Q: What does r2SCAN+rVV10 give for CsCrOF2 [Cmcm]?
A: The site magnetic moment (max.) is 2.24 Bohr magnetons, the saturation magnetisation μ_0M_s is 0.00 T and the E(lowest non-FM order) − E(FM) is -112 meV per magnetic atom.

Q: What does r2SCAN give for beta-uranium disilicide?
A: The site magnetic moment (max.) is 2.08 Bohr magnetons, the saturation magnetisation μ_0M_s is 0.00 T, the magnitude of the spin polarisation of the Fermi-level density of states is 0.0 % and the E(lowest non-FM order) − E(FM) is -63 meV per magnetic atom.

Q: What does r2SCAN+U give for Cs3Na2Ni2F12 (cesium sodium nickel fluoride) [Cm, No. 8] (remark: the magnetic order is undecided)?
A: The site magnetic moment (max.) is 0.90 Bohr magnetons, the saturation magnetisation μ_0M_s is 0.04 T and the E(lowest non-FM order) − E(FM) is 0.0 meV per magnetic atom.

Task: estimate the r2SCAN result for Eu2AsI [R-3m, No. 166].
Answer: site magnetic moment (max.) 6.85 Bohr magnetons, saturation magnetisation μ_0M_s 1.22 T, magnitude of the spin polarisation of the Fermi-level density of states 100 % and E(lowest non-FM order) − E(FM) 5 meV per magnetic atom

Task: estimate the PBE result for Cs3MnFeS4 (cesium manganese iron sulfide) [P1, No. 1].
Answer: site magnetic moment (max.) 3.27 Bohr magnetons, saturation magnetisation μ_0M_s 0.00 T and E(lowest non-FM order) − E(FM) -640.2 meV per magnetic atom

Q: What does r2SCAN give for FeCo2NiB4 (iron cobalt nickel boride) [Pmm2, No. 25]?
A: The site magnetic moment (max.) is 1.39 Bohr magnetons, the saturation magnetisation μ_0M_s is 0.20 T, the magnitude of the spin polarisation of the Fermi-level density of states is 31 % and the E(lowest non-FM order) − E(FM) is 2 meV per magnetic atom.

As measured, CsCo2Se2 (I4/mmm) has an ordered moment of 0.772 μB (single crystal, for Co, 10 K, single-crystal neutron diffraction).
Task: estimate the r2SCAN+rVV10 result for CsCo2Se2 (cesium cobalt selenide) [I4/mmm, No. 139] (remark: the magnetic order is undecided).
Answer: site magnetic moment (max.) 2.22 Bohr magnetons, saturation magnetisation μ_0M_s 0.00 T, magnitude of the spin polarisation of the Fermi-level density of states 0.0 % and E(lowest non-FM order) − E(FM) -1 meV per magnetic atom

Q: What does r2SCAN+rVV10 give for technetium tribromide [Pmmn, No. 59]?
A: The site magnetic moment (max.) is 1.01 Bohr magnetons, the saturation magnetisation μ_0M_s is 0.00 T and the E(lowest non-FM order) − E(FM) is -26 meV per magnetic atom.

Task: estimate the r2SCAN result for Li3Ni3NbO8 (lithium nickel niobium oxide) [C2/m, No. 12].
Answer: site magnetic moment (max.) 1.61 Bohr magnetons, saturation magnetisation μ_0M_s 0.00 T and E(lowest non-FM order) − E(FM) -7 meV per magnetic atom

Task: estimate the r2SCANh result for Ba4Cu3ScO8 (barium copper scandium oxide) [I4/mmm, No. 139].
Answer: site magnetic moment (max.) 0.61 Bohr magnetons and saturation magnetisation μ_0M_s 0.00 T

As measured, NaMnF4 (P21/c) has an ordered moment of 3.52 μB (for Mn, at a low temperature, by neutron diffraction, on a powder).
Task: estimate the r2SCAN+U+rVV10 result for NaMnF4 (sodium manganese fluoride) [C2/c, No. 15].
Answer: site magnetic moment (max.) 3.22 Bohr magnetons, saturation magnetisation μ_0M_s 0.00 T and E(lowest non-FM order) − E(FM) -4 meV per magnetic atom

Task: estimate the r2SCAN result for Cu2CoMnS4 (copper cobalt manganese sulfide) [P-421m, No. 113].
Answer: site magnetic moment (max.) 3.71 Bohr magnetons, saturation magnetisation μ_0M_s 0.00 T and magnitude of the spin polarisation of the Fermi-level density of states 0.0 %